Calculated properties

We ran HSE06 hybrid DFT on triclinic Fe$_{4}$Co$_{6}$NiPd$_{5}$ (P$\bar{1}$) and found that its density of states within about 0.4 eV of the Fermi level is 0.318 states/eV per atom, its spin polarisation near the Fermi level is -27.68 % and its largest spin moment on one atom is 3.247 μB.
We ran HSE06+D3 on Se2Te (C2) (remark: doubtful: it relaxed to a cell whose proportions differ from the given one's by over 8%) and found that its bulk modulus is 13 GPa.
We ran HSE06+D3(BJ) on orthorhombic SiCl$_{2}$F$_{3}$I (Cmce) (pressure: 0.5 GPa) (remark: without LO-TO splitting) and found that its highest zone-center phonon is 1033 cm⁻¹.
We ran DFT (PBEsol) on rhombohedral ZnVO$_{3}$ (R$\bar{3}$) and found that its volume is 9.9 Å³ per atom.
When tetragonal AuAlSnSe$_{4}$ (I$\bar{4}$) is calculated with HISS, the elastic constant C13 is 30.79 GPa, the elastic constant C33 is 56.40 GPa, the elastic constant C44 is 24.95 GPa, the Poisson's ratio (Hill average) is 0.279, the longitudinal speed of sound in a polycrystal is 3.222 km/s and the transverse speed of sound in a polycrystal is 1.783 km/s.
When 1T-niobium(IV) selenide ([1$\bar{1}$00] axis strained uniaxially by -2.4%) is calculated with PBEsol+DMFT, the largest lasting moment of a d shell in the paramagnet is 0.153 μB, the largest instantaneous moment of a d shell is 1.705 μB and the mass enhancement of the quasiparticles is 1.113.
When tetragonal ScTiPd$_{6}$ (P4/mmm) (+2% (001) biaxial strain) is calculated with HSEsol, the computed band gap is 0.00 eV.
We ran MEAM (force field) on VPd3 (Pm-3m) (+4.5% uniaxial strain along [001]) and found that its volume is 14.6 Å³ per atom. When unstrained VPd3 (I4/mmm) is measured, the volume is 14.34 Å³/atom (diffraction).
When rhombohedral FeNiMn$_{2}$O$_{6}$ (R3) is calculated with SCAN (remark: not the ground state), the largest spin moment on one atom is 3.863 μB.
When cubic scandium dodecaboride (pressure: 4.5 GPa) is calculated with DFT (PBEsol), the density of states within about 0.4 eV of the Fermi level is 0.079 states/eV per atom.
We ran N12-SX on triclinic C$_{2}$ClNO (P$\bar{1}$) (remark: doubtful) and found that its hole mass (harmonic mean over directions) is 5.442 m_e.
We ran MACE-MPA-0+D3(BJ) (machine-learned potential) on In2O2ClBr (Pmm2) and found that its shear modulus (Hill average) is 19.07 GPa, its Young's modulus (Hill average) is 46.07 GPa and its Poisson's ratio (Hill average) is 0.208.
We ran r2SCAN meta-GGA on BaRu2Sb2 (I4/mmm) and found that its formation energy is -0.54 eV per atom.
When RuAl4Ni5 (P3m1) (on the lattice of RuCo4Ni5) is calculated with DFT (PBEsol), the density of states within about 0.2 eV of the Fermi level is 0.987 states/eV per atom, the spin polarisation near the Fermi level is -40.85 % and the largest spin moment on one atom is 0.596 μB.
When Rh4As4Te3Se (R3) is calculated with HSE06 hybrid DFT, the electron effective mass is 0.35 electron masses.
When a sheet of WMoO6 (-0.8% biaxial strain in its plane) is calculated with LDA+SOC, the electron effective mass is 0.52 electron masses.
We ran HISS on orthorhombic Sc$_{3}$CoAg$_{2}$ (Cmmm) (+2.4% (001) biaxial strain) and found that its density of states within about 0.4 eV of the Fermi level is 0.507 states/eV per atom, its energy relative to the unstrained cell is 7.269 meV/atom and its mean in-plane stress, positive in tension is 2.721 GPa.
When ScB2C (Pmma) is calculated with r2SCAN meta-GGA, the formation energy is -0.54 eV per atom.
We ran PBEsol+DMFT on TiV2CrN4 (Cmmm) and found that its largest lasting moment of a d shell in the paramagnet is 1.873 μB and its largest instantaneous moment of a d shell is 2.454 μB.
We ran r2SCAN meta-GGA on tetragonal TaPd$_{5}$Si (P4/mmm) and found that its volume is 15.2 Å³ per atom.
When cubic TaIr$_{2}$ (Fd$\bar{3}$m) (in the unit cell of TaCo$_{2}$) is calculated with r2SCAN meta-GGA, the mean distance to the nearest neighbour is 2.525 Å and the mean distance from the Ir site to its 6 nearest neighbours is 2.388 Å.
When orthorhombic CuAg$_{5}$ (Cmmm) is calculated with DFT-LDA (remark: doubtful: the k-mesh, or the interpolation on it, may be too coarse), the density of states within about 0.2 eV of the Fermi level is 0.293 states/eV per atom.
When ZrPd3Te2Se6 (P1) is calculated with r2SCAN meta-GGA, the density is 6.655 g/cm³, the mean distance to the nearest neighbour is 2.561 Å, the lattice constant a is 6.754 Å, the lattice constant b is 6.971 Å, the lattice constant c is 7.569 Å and the mean distance from the Zr site to its 6 nearest neighbours is 2.738 Å.
We ran DFT (PBEsol) on hexagonal LaCo (P6$_{3}$/mmc) (+0.5% (0001) biaxial strain) and found that its orbital moment of the most magnetic element is 0.028 μB, its energy relative to the unstrained cell is 0.311 meV/atom and its mean in-plane stress, positive in tension is 0.639 GPa.